{"formula": "tetragonal InTe", "sg": "I4/mcm", "experiment": "InTe (Fm-3m): volume 29.22 Å³/atom (diffraction)", "xc": "MS0", "volume [Å³/atom]": 32.4}
{"formula": "orthorhombic Zn2CdHgS3Se", "sg": "Amm2", "case": "+1.5% biaxial strain parallel to (100)", "xc": "r²SCAN-L", "energy relative to the unstrained cell [meV/atom]": 3.168, "mean in-plane stress, positive in tension [GPa]": 1.521}